[HSE06] La2PdNiSb2 (space group P-6m2) (remark: doubtful: it includes the strain energy of another functional's geometry): formation energy per atom = -1.21 eV per atom
[r²SCAN+D3(BJ)] orthorhombic AlSBr (space group #31), fixed GaSBr cell (remark: without LO-TO splitting): highest-frequency Γ mode without LO–TO splitting = 480 cm^-1
[r²SCAN+D3(BJ)-ATM] tetragonal TiW₅Si₄ (space group #123): formation energy per atom = 0.07 eV per atom
[PET-OMat-S+D3(BJ) (machine-learned potential)] tetragonal ordered Hf₀.₅Ti₀.₅O₂ (space group #109), +2.4% uniaxial strain parallel to [001]: min. optical phonon freq. at Γ (imag. as negative) = 27.23 cm^-1
[HSE06] AgBC4N4 (space group P-43m): calculated energy gap = 5.98 eV
[PBEsol] rhombohedral BaLaTe₂ (space group #166) (remark: without LO-TO splitting): highest-frequency Γ mode without LO–TO splitting = 141 cm^-1
[mBEEF] Pb3HgSeTe3 (space group Amm2) (remark: doubtful): m_e* = 0.25 m0
[r2SCAN] hexagonal Zr₃C₂As (space group #194): calculated energy gap = 0.00 eV
[PET-MAD-S 1.6 (machine-learned potential)] trigonal In₂AlN₃ (space group #164), +1.6% isotropic strain within the (0001) plane: V/N = 11.4 Å^3/atom
[WC] tetragonal LaAu₂Pb₂ (space group #139): D(E) averaged from about 0.2 eV below to about 0.2 eV above E_F = 0.352 states/eV per atom
[rSCAN] monoclinic CsAuS₃ (space group #15): calculated energy gap = 2.27 eV
[r2SCAN] Z-phase TaCrN: density = 12.40 g/cc, mean nearest-neighbour distance = 2.102 Å, unit cell dimension a = 2.995 Å, c lattice constant = 7.376 Å, average first-shell bond length around the Cr site = 2.079 Å
[PBEsol] ScYS3 (space group R3c): harmonic mean of the directional hole effective masses = 0.486 m0, Voigt–Reuss–Hill shear modulus = 28.55 GPa, E_Hill = 76.47 GPa, second-order elastic constant C11 = 120.2 GPa, second-order elastic constant C12 = 72.84 GPa
[sX-LDA] trigonal Be₃Hg₂ZnS₆ (space group #156): V/N = 18.4 Å^3/atom
[PBEsol] beta-Ga2O3 (space group C2/m), -2% biaxial strain in the (001) plane (remark: without LO-TO splitting): highest-frequency Γ mode without LO–TO splitting = 744 cm^-1 [lab value: unstrained Ga2O3 (monoclinic beta, C2/m): highest zone-centre phonon = 766.9 cm⁻¹ (single crystal, 293 K, polarized micro-Raman)]
[r2SCAN] monoclinic In₂Te (space group #12): D(E) averaged from about 0.2 eV below to about 0.2 eV above E_F = 0.208 states/eV per atom
[PBEsol] hexagonal SrPtAl (space group #189): min. optical phonon freq. at Γ (imag. as negative) = 57.59 cm^-1, phonon contribution to the basal-plane electrical resistivity at 300 K = 47.46 μΩ·cm, ρ_c (phonon-limited, 300 K) = 54.61 μΩ·cm, electron-phonon coupling parameter = 0.474, conduction-electron mean free path at 300 K = 5.595 nm
[r2SCAN] cubic Sr₈N₄Se (space group #216): formation energy per atom = -0.87 eV per atom
[r2SCAN] CrB2 (space group R-3m), on the lattice of MoB2: D(E) averaged from about 0.2 eV below to about 0.2 eV above E_F = 0.497 states/eV per atom
[r2SCAN] orthorhombic MgHg₂Se₃ (space group #36): harmonic mean of the directional hole effective masses = 0.229 m0
[PBEsol] Cu3Au-type Au₃Li: formation energy per atom = -0.36 eV per atom
[rVV10] AgNCO (space group Cmcm): calculated energy gap = 1.88 eV [lab value: optical gap = 4.0 eV (optical)]
[LDA] Zr2AgAl (space group P4/mmm): V/N = 18.3 Å^3/atom
[r2SCAN] InGaAsSb (space group Cc): V/N = 28.5 Å^3/atom